Computed values

PET-OMATPES (a learned potential that was trained on r2SCAN), at its own relaxed structure and not DFT's gives YSi2 (P6/mmm) a volume of 19.1 Å^3/atom. In experiments on it, the volume is 17.53 Å³/atom (diffraction).

r2SCANh gives BaIn2O4 (P21/c) a volume of 14.7 Å^3/atom. Experiment gives BaIn2O4 (P21/c) a volume of 14.68 Å³/atom (diffraction).

DFT-PBEsol gives tetragonal PdS a volume of 16.9 Å^3/atom. As measured, it has a volume of 17.07 Å³/atom (diffraction).

vdW-DF3-opt2 predicts that scheelite-type O4PbW (I41/a) has a volume of 15.1 Å^3/atom. Experiment gives it a volume of 14.81 Å³/atom (290 K, diffraction).